Computed values

Formula & Space group & Case & expt. & Functional & Remark & Volume [A^3/atom] \\
\hline
LiAgAlInS$_{4}$ & I-4 & - & - & r2SCAN & - & 22.0 \\
Ti8Co7Ir & I4/mmm & at 4 GPa & - & PBEsol & - & 12.7 \\
half-Heusler TiPdGe & - & - & TiPdGe (P-62m): volume 15.52 Å³/atom (293 K, diffraction) & PET-OMat-S (machine-learned potential) & - & 17.6 \\
C$_{10}$H$_{10}$FeN$_{4}$O$_{10}$ & P-1 & - & volume 10.39 Å³/atom (298 K, diffraction) & LDA+U & - & 8.7 \\
Y$_{2}$Co$_{4}$Si$_{3}$P & P4mm & AFM, alternating (100) planes & - & SOGGA & - & 13.8 \\
C$_{2}$H$_{5}$N$_{7}$O$_{4}$ & P2$_{1}$/c & at a pressure of 0.5 GPa & C2H5N7O4 (P21/c) at ambient pressure: volume 9.37 Å³/atom (153 K, diffraction) & CHGNet 0.3.0+D3(BJ) (machine-learned potential) & doubtful: it relaxed to a cell whose proportions differ from the given one's by over 8% & 9.1 \\
LaLuP$_{2}$ & R-3m & ordered, space group P2/m, 50% unlike pairs & - & r2SCAN & - & 24.4 \\
AlBSb$_{2}$ & R3m & - & - & PET-OMat-S (machine-learned potential) & - & 24.2 \\